Computed values

Crystal, Space group, System, Functional, Result, experimental value
CrUTiO6, "P312, no. 149", wavelength: 193, HSE06 with independent particles, "α at 193 nm based on the HSE06 electronic structure 78.14 per μm; electronic dielectric constant ε∞ (HSE06, IPA) 4.97; Abbe number from the HSE06 band structure 20.7", -
Pb3Lu2O6, "R-3c, no. 167", wavelength: 193, HSE06 with independent particles, "α at 193 nm based on the HSE06 electronic structure 71.40 per μm; electronic dielectric constant ε∞ (HSE06, IPA) 4.92; Abbe number from the HSE06 band structure 18.9", -
AgCu2TaSe4, P-42m, wavelength: 193, HSE06 with independent particles, "α at 193 nm based on the HSE06 electronic structure 60.04 per μm; electronic dielectric constant ε∞ (HSE06, IPA) 6.34", -
Ti3SnO7, "P21/m, no. 11", wavelength: 193, HSE06 with independent particles, "α at 193 nm based on the HSE06 electronic structure 93.42 per μm; electronic dielectric constant ε∞ (HSE06, IPA) 5.23; Abbe number from the HSE06 band structure 14.7", -
LaPdAuO4, "C2/c, no. 15", wavelength: 193, HSE06 with independent particles, "α at 193 nm based on the HSE06 electronic structure 76.81 per μm; electronic dielectric constant ε∞ (HSE06, IPA) 5.71", -
Bi2MnFeO6, P1, wavelength: 193, HSE06 with independent particles, "α at 193 nm based on the HSE06 electronic structure 83.53 per μm; electronic dielectric constant ε∞ (HSE06, IPA) 5.53", -
zinc-blende ZnS, -, wavelength: 193, HSE06 with independent particles, "α at 193 nm based on the HSE06 electronic structure 55.46 per μm; electronic dielectric constant ε∞ (HSE06, IPA) 4.95; Abbe number from the HSE06 band structure 19.7", electronic permittivity 5.07 (zincblende)
double perovskite Bi2FeCrO6, -, wavelength: 193, HSE06 with independent particles, "α at 193 nm based on the HSE06 electronic structure 84.43 per μm; electronic dielectric constant ε∞ (HSE06, IPA) 5.71; Abbe number from the HSE06 band structure 11.2", -
Mg2CrH6, C2/c, wavelength: 193, HSE06 with independent particles, "α at 193 nm based on the HSE06 electronic structure 55.84 per μm; electronic dielectric constant ε∞ (HSE06, IPA) 5.20", -
TeO2, "Fm-3m, no. 225", wavelength: 193, HSE06 with independent particles, "α at 193 nm based on the HSE06 electronic structure 143.84 per μm; electronic dielectric constant ε∞ (HSE06, IPA) 7.46", "TeO2 (alpha, tetragonal paratellurite, P41212): electronic permittivity 5.38 (single crystal, along c, 300 K, FT-IR reflectance)"
LaAgTi2O6, "R32, no. 155", wavelength: 193, HSE06 with independent particles, "α at 193 nm based on the HSE06 electronic structure 71.18 per μm; electronic dielectric constant ε∞ (HSE06, IPA) 5.29; Abbe number from the HSE06 band structure 15.2", -
paraelectric LiNbO3, -, wavelength: 193, HSE06 with independent particles, "α at 193 nm based on the HSE06 electronic structure 109.38 per μm; electronic dielectric constant ε∞ (HSE06, IPA) 4.81; Abbe number from the HSE06 band structure 20.0", "LiNbO3 (R3c): electronic permittivity 4.5 (single crystal, at 1060 nm, square of refractive index at 1.06 um)"
Li2FeRhO4, "P2/m, no. 10", wavelength: 193, HSE06 with independent particles, "α at 193 nm based on the HSE06 electronic structure 68.74 per μm; electronic dielectric constant ε∞ (HSE06, IPA) 4.81", -
Hg2CdS3, C2, wavelength: 193, HSE06 with independent particles, "α at 193 nm based on the HSE06 electronic structure 112.25 per μm; electronic dielectric constant ε∞ (HSE06, IPA) 5.69", -